First-principles data

Formula & Space group & Functional & Volume [Å3/atom] & measured \\
\hline
Fe$_2$Al$_3$Si & Fd$\bar{3}$m, no. 227 & r2SCAN & 12.9 & - \\
Sc3Ni3Al & Cmcm & r2SCAN & 16.2 & - \\
LiMn(CO$_3$)$_2$ & P$\bar{1}$, no. 2 & HSE06 & 9.4 & - \\
AgCuCdSiS$_4$ & I$\bar{4}$, no. 82 & HSE06+D3 & 20.0 & - \\
Th3TlC2 & P63/mmc & r2SCAN & 23.6 & - \\
YHgIn & P6$_3$mc, no. 186 & r2SCAN & 24.8 & - \\
sodium monouranate & Pccn, no. 56 & r2SCAN & 14.9 & volume 14.49 Å³/atom (diffraction) \\
Ba$_3$CrO$_6$ & Cmc2$_1$, no. 36 & r2SCAN+U & 20.2 & - \\
MnAu3 & P63/mmc & r2SCAN & 17.0 & - \\
ordered SnSe$_{0.5}$S$_{0.5}$ & P2$_1$/m, no. 11 & r2SCAN+rVV10 & 25.9 & - \\
AgAsSe & Pbcn & r2SCAN & 25.4 & - \\
CaGa2Te2S2 & R-3m & r2SCAN+rVV10 & 28.0 & - \\